First-principles data

MgZnO2 (Pmc21), element: O; r2SCAN-L; site-averaged isotropic magnetic shielding of ¹⁷O: 254 ppm; spread of ¹⁷O σ_iso over crystallographic sites: 3 ppm
LiGe2N3 (Cmc21); derived from HSE06+D3, and from the study of doping limits (r2SCAN, against HSE06's band edges); energy difference between the n-type and p-type doping limits: 2.56 eV
triclinic Cs3Eu4CdMo8O32 (P1); DFT (r2SCAN); formation enthalpy: -2.45 eV per atom
monoclinic magnesium indium telluride (Mg2In2Te5) (C2); r2SCAN+rVV10; donor level depth E_C − E_D (hydrogenic model): 30.7 meV; donor Bohr radius: 24.4 angstrom; static relative permittivity ε_r screening a point charge: 9.6
monoclinic intermetallic Pd13Ga2 (C2/m); DFT (r2SCAN); formation enthalpy: -0.26 eV per atom
MgPdIn3 (C2/m); r2SCAN+rVV10; ρ_calc: 7.09 g/cm3; formation energy with respect to competing phases: 66 meV per atom; cohesive energy E_c: 3.13 eV per atom; DOS(E_F): 0.33 per eV per atom
WC-type MoC(10-10) slab; the study of adsorption in HSE06+D4 (starting from r2SCAN's structures); hydrogen adsorption energy E_ads at the HSE06-D4 level: -1.65 eV; chlorine adsorption energy E_ads at the HSE06-D4 level: -2.70 eV; HSE06+D4 adsorption energy difference (H minus Cl): 1.04 eV
tetragonal Ga4Sb3As(102) slab (I-42m); DFT (r2SCAN); ionization potential: 4.81 eV
hexagonal intermetallic Th5Pb4(10-10) slab (P63/mcm); DFT (r2SCAN); surface energy per unit area: 0.98 J m⁻²
orthorhombic intermetallic Hf2Pd2Au(010) slab (Cmcm); DFT (LDA); electron work function: 4.57 eV
rhombohedral intermetallic Ta6Al7 (R-3m); the RPA on formation and cohesion (on r2SCAN's orbitals); formation energy from exact exchange plus RPA correlation (EXX+RPA): -0.26 eV per atom; RPA cohesive energy: 5.72 eV per atom
Rb2ZnGeTe4 (I-42m); r2SCAN+rVV10; V/N: 33.4 Å^3/atom
orthorhombic intermetallic Ru5CuAl6 (Immm); DFT (r2SCAN); V/N: 13.2 Å^3/atom
Mo3C2 (R-3c), interstitial H; DFT (r2SCAN); Δμ_tot of the cell upon incorporation of a single H atom: 0.00 Bohr magnetons
tetragonal intermetallic PdPb2 (I4/mcm); DFT (r2SCAN); V/N: 23.6 Å^3/atom; vs measured: volume = 22.95 Å³/atom (diffraction)
Ta5C4 (C2/m); DFT (r2SCAN); magnetic moment per atom: 0.00 μ_B/atom